Pr₂RhAu in P2₁/m was studied in r²SCAN, where its density equals 9.66 g/cm³, its energy above competing phases equals -11 meV/atom and its states at Fermi level equals 0.73 per eV per atom.
Y₈P₃S₄ in C2/m was studied in isotropic Eliashberg theory in r2SCAN, where its superconducting temperature by isotropic Eliashberg theory equals 0.0 K.
Within harmonic phonons in HSE06 (with PBEsol+U's Born charges), Ca₂V₃O₈ in C2/m is found to have a root-mean-square displacement of O along one axis at 298 K by HSE06 of 0.082 Å and a mean frequency of O's phonons by HSE06 of 448 cm⁻¹.
CaZn(AsO₄)(OH) in P2₁2₁2₁ was studied in r²SCAN, where its formation energy equals -1.97 eV per atom.
Within DD-r2SCANH with spin-orbit coupling, ScBO₂Se in Cmc2₁ is found to have an excess of the least direct gap over the band gap by DD-r2SCANH of 0.29 eV.
When TiO2 (rutile, P42/mnm) is measured, the mean surface energy is 2.2 J/m² (anhydrous surface). Within r²SCAN, the (110) surface of TiO2(B) in C2/m is found to have a surface energy of 0.78 J/m².
Within GGA-PBEsol, W₃Si₄ in I4/mmm is found to have a resistivity at 300 K of 18.4 μΩ cm.
Experiment gives ZnP2 (P43212) a smallest direct gap of 2.46 eV (at an unstated temperature). α-ZnP₂ was studied in r²SCAN, where its theoretical least direct gap equals 1.77 eV.
Within r²SCAN, LaSnGe in Cmcm is found to have a ratio of the second-greatest to the greatest of the three principal plasma energies of 0.78, a share of sunlight that a flat surface absorbs of 46 %, a transmittance of daylight through a film 10 nm thick of 32 %, a plasmonic quality −ε1/ε2 at 633 nm of 0.00, a reflectance at 633 nm of 51 % and a contrast of the reflectance between polarisations at 633 nm of 18 points.
Within r²SCAN, NaBO₂ in R3̄c is found to have a bulk modulus of 54 GPa.
Within Boltzmann equation in r2SCAN, Sr₃SiO₅ in P4/ncc is found to have a share of the lattice thermal conductivity that is tunnelling between modes at 300 K by the Boltzmann equation in r2SCAN of 28.22 %, a ratio of the best direction's lattice thermal conductivity to the worst's at 300 K by the Boltzmann equation in r2SCAN of 1.25, a lattice thermal conductivity in its worst direction at 300 K by the Boltzmann equation in r2SCAN of 1.54 W/(m K), a mean width of the phonons, as a share of their frequency, at 300 K by the Boltzmann equation in r2SCAN of 3.28 % and a mean lattice thermal conductivity in r2SCAN at 300 K of 1.8 W/(m K).
Within r²SCAN, Mg₂GaSbN₄ in Pmn2₁ is found to have a density of 4.79 g/cm³, an energy above competing phases of 0 meV/atom and a cohesive energy of 4.06 eV/atom.
Within r2SCAN, harmonic, B2 RuAl in Pm3̄m (element: Ru) is found to have a root-mean-square displacement of Ru along one axis at 298 K by r2SCAN of 0.059 Å.
Experimentally, Cu3AsTe4 (phase not stated) has a thermal conductivity of 5.9 W/(m K) (300 K). Cu3AsTe4 in I-42m was studied in Boltzmann equation in r2SCAN (remark: without scattering by electrons; metallic, and in good metals electrons carry most of the heat; the lattice part leaves out scattering by electrons, so may be too high), where its ratio of the best direction's lattice thermal conductivity to the worst's at 300 K by the Boltzmann equation in r2SCAN equals 1.26, its lattice thermal conductivity in its worst direction at 300 K by the Boltzmann equation in r2SCAN equals 5.20 W/(m K) and its mean lattice thermal conductivity at 300 K by the Boltzmann equation in r2SCAN equals 6.10 W/(m K).
The (211) surface of NiCu3 in Pm-3m (no spin) was studied in r²SCAN, where its work function equals 4.66 eV.
Within linear response in r2SCAN, Zr4CN3 in R-3m is found to have an electron-phonon coupling λ of 0.674.
MgSc₂O₄ in Fd3̄m was studied in r²SCAN, where its electronic permittivity equals 3.71, its lowest optical vibration at Γ equals 132 cm⁻¹, its highest vibration at Γ, with the longitudinal shift equals 700 cm⁻¹, its mean frequency of the polar vibrations equals 342 cm⁻¹ and its least principal static permittivity equals 13.9.
ScAg₂In₄ in P4/mmm was studied in r²SCAN, where its net magnetic moment equals 0.00 μB per atom.
The (001) surface of Nb4CrSi3 in I4/mcm was studied in r²SCAN, where its surface energy equals 2.32 J/m².
Within r²SCAN, VW₇ in P4/mmm is found to have a volume of 15.6 Å³ per atom.
SrNiAs₂ in Cmcm was studied in r²SCAN, where its formation energy equals -0.81 eV per atom.
Within a fit to the RPA's screening (on r2SCAN's bands), Ho₂SnI₂ in R3̄m is found to have an inverse range of the screening of 1.14 Å⁻¹.
Within r2SCAN+rVV10, Dy₃Cd₈ in R3̄m is found to have a volume of 22.9 Å³ per atom.
Mn₃Co₃Ga₂ in Pmmm was studied in r²SCAN, where its formation energy equals -0.21 eV per atom.
hexagonal Li₂O₂ in P6₃/mmc was studied in strained cells' levels (r2SCAN, without spin-orbit coupling), where its holes' deformation potential equals 1.3 eV.
Ge₂TeS in P2₁/m was studied in r²SCAN, where its density equals 5.01 g/cm³, its energy above competing phases equals 106 meV/atom and its cohesive energy equals 3.32 eV/atom.
Within r²SCAN, a Hf₄In₅Al(120) slab in P4/m is found to have a work function of 4.12 eV.
Within HSE, LiPa₃O₈ in Pm3̄m is found to have a theoretical band gap of 4.13 eV.
Within r2SCAN+rVV10, a Cs₂WO₄(210) slab in Pnma is found to have a surface energy of 0.36 J/m².
CaZr₂Rh₃ in P4/mmm was studied in r²SCAN, where its formation energy equals -0.77 eV per atom.
Within r2SCAN+rVV10, HgNb₂Te₄ in P3m1 is found to have a density of 7.30 g/cm³, a cohesive energy of 3.90 eV/atom and a states at Fermi level of 0.21 per eV per atom.
Sc₂SbTe in R3̄m was studied in r²SCAN, where its formation energy equals -1.24 eV per atom.